Simulation summary

| formula | space group | case | method | remark | result | experiment |
|---|---|---|---|---|---|---|
| alpha-BaZn2As2 | Pnma | - | revPBE | - | atomic volume 24.4 Å3/atom | volume = 23.19 Å³/atom (diffraction) |
| AsCu4KS4 | P21, #4 | - | r²SCAN | - | E_coh 3.58 eV/atom | - |
| Ag2Gd | I4/mmm, #139 | - | AM05 | - | a-axis lattice constant 3.696 Å; unit-cell parameter c 9.264 Å | a = 3.743, c = 9.352 Å (diffraction) |
| γ-copper(I) iodide | F-43m, #216 | - | r²SCAN | without LO-TO splitting | maximum zone-center phonon frequency (no LO-TO splitting) 130 1/cm | highest zone-centre phonon = 133 cm⁻¹ (single crystal, 80 K, Raman) |
| BaGd2ZnO5 | Pnma | - | r²SCANh | - | Gd spin magnetic moment ms 6.89 μ_B | - |
| pyrophanite (MnTiO3) | R-3 | - | PBEsol, harmonic, on the crystal relaxed again in that | - | maximum phonon frequency at Γ with the non-analytical term correction 654 1/cm | - |
| orthorhombic palladium disulfide | - | - | r²SCAN+rVV10 | - | atomic volume 19.1 Å3/atom | volume = 18.99 Å³/atom (diffraction) |
| rock-salt iron(II) oxide | - | - | r²SCAN+D3 | - | Fe spin magnetic moment ms 3.46 μ_B | ordered moment = 4.03 μB (for Fe, for the composition Fe₀.₉₉O, at 8 K, by neutron diffraction, on a powder) |
| Ba2BiInSe5 | Cmc21, #36 | - | LDA | - | atomic volume 28.6 Å3/atom | volume = 30.29 Å³/atom (293 K, diffraction) |
| B1 rubidium iodide | - | - | HSE06+D3 | - | a-axis lattice constant 7.211 Å | a = 7.32 Å (rocksalt) |
| rock-salt rubidium bromide | Fm-3m, #225 | - | revPBE | - | G (polycrystalline average) 5.37 GPa; E_iso 13.5 GPa; Poisson coefficient ν in the isotropic approximation 0.255; elastic stiffness coefficient c11 19.3 GPa; elastic stiffness coefficient c12 4.1 GPa; elastic stiffness coefficient c13 4.1 GPa | shear modulus = 6.5 GPa (298 K, Hill average of single-crystal elastic constants, ultrasonic), Young's modulus = 16.71 GPa (NaCl structure, polycrystal, 298 K, Voigt-Reuss-Hill average of single-crystal constants, from single-crystal elastic constants), Poisson's ratio = 0.301 (rock salt, single crystal, 300 K, Hill average of measured single-crystal constants, ultrasonic pulse), C11 = 31.52 GPa (cubic, single crystal, 300 K), C12 = 4.8 GPa (NaCl type, single crystal, 298 K) |
| α-dibismuth trimolybdenum dodecaoxide | - | - | vdW-DF3-opt2 | - | calculated band gap 2.42 eV | band gap = 2.88 eV |
| Co2FeGa | Fm-3m, #225 | at the r²SCAN equilibrium geometry | RPA | from ferromagnetic hcp Co | formation energy from the elements -0.24 eV/atom | formation enthalpy = -103.2 kJ/mol (powder, 298 K, high-temperature direct synthesis calorimetry) |
| Heusler Cu2NiSn | - | - | r²SCAN0 | - | a-axis lattice constant 5.985 Å | a = 5.966 Å |
| B2 CoAl | Pm-3m | - | r²SCAN+rVV10 | - | atomic volume 11.3 Å3/atom | - |
| CoSc2 | I4/mcm, #140 | - | HSE06+D3 | - | atomic volume 18.5 Å3/atom | volume = 19.04 Å³/atom (diffraction) |
| hcp Cd | P63/mmc | - | r²SCANh | - | bulk modulus B0 53 GPa | bulk modulus = 46.7 GPa (300 K) |
| Ni2NbAl | Fm-3m | - | rVV10 | - | a-axis lattice constant 6.022 Å | a = 5.969 Å (experimental value quoted from Waki et al.) |
| BrCuSe3 | Pmna, #53 | - | PET-MAD, Reuss's bound at 300 K, on a structure that the potential relaxed and DFT didn't | - | bulk modulus B0 15 GPa | - |
| zircon-type scandium phosphate | - | - | PBE | - | maximum phonon frequency at Γ with the non-analytical term correction 1151 1/cm | - |
| Mn5Si3-type pentatitanium trisilicide | - | - | optB88-vdW | - | elastic stiffness coefficient c33 263 GPa; elastic stiffness coefficient c44 87.5 GPa; elastic stiffness coefficient c66 80.9 GPa | C33 = 268 GPa (hexagonal Ti5Si3, 298 K), C44 = 93 GPa (hexagonal Ti5Si3, 298 K), C66 = 89.3 GPa (single crystal, rectangular parallelepiped resonance) |
| iron disilicide | Cmce, #64 | - | rev-vdW-DF2 | - | longitudinal sound velocity 8.41 km s⁻¹; transverse elastic wave velocity 5.07 km s⁻¹; T_Debye 721 K | Debye temperature = 618 K (β, powder, 300 to 850 K, from temperature dependence of Mössbauer absorption area, Mössbauer f-factor) |
| platinum diselenide | P-3m1, #164 | - | BLYP | it relaxed far from the starting structure; without LO-TO splitting | maximum zone-center phonon frequency (no LO-TO splitting) 210 1/cm | - |
| α-tungsten hexachloride | - | - | HSE06+D3 | - | atomic volume 25.3 Å3/atom | volume = 25.50 Å³/atom (diffraction) |
| iron chromite | Fd-3m, #227 | - | PBE+U | - | bulk modulus B0 171 GPa | bulk modulus = 197 GPa (chromite) |
| Ti3SiC2 | P63/mmc | - | B3LYP | - | elastic stiffness coefficient c33 359 GPa; elastic stiffness coefficient c44 147 GPa; elastic stiffness coefficient c66 139 GPa | - |
| kyawthuite (bismuth antimonate) | C2/c, #15 | - | r²SCANh | - | a-axis lattice constant 12.029 Å; unit-cell edge length b 4.897 Å; unit-cell parameter c 5.487 Å; β 104.84 ° | b = 4.889 Å (powder XRD, on the paper's own axes) |
| B2Nd3Ni13 | P6/mmm, #191 | - | rVV10 | - | atomic volume 13.6 Å3/atom | volume = 13.14 Å³/atom (diffraction) |
| B1 ytterbium telluride | - | - | HSE06+D3 | - | G (polycrystalline average) 31.3 GPa; E_iso 76.0 GPa; Poisson coefficient ν in the isotropic approximation 0.216; elastic stiffness coefficient c11 121 GPa; elastic stiffness coefficient c12 6.5 GPa; elastic stiffness coefficient c13 6.5 GPa | - |
| BiGdPd | F-43m, #216 | - | optB88-vdW | - | Gd spin magnetic moment ms 6.94 μ_B | - |
| cubic magnesium silicide | - | - | PBE | of the electrons alone, at long wavelengths | refractive index n 3.93; birefringence δ 0.000 | refractive index = 4 (at 550 nm, approximate value) |
| gadolinium orthoferrite | Pnma, #62 | - | r²SCANh | - | a-axis lattice constant 5.601 Å; unit-cell edge length b 7.652 Å; unit-cell parameter c 5.333 Å | a = 5.609, b = 7.669, c = 5.349 Å (diffraction, on the paper's own axes) |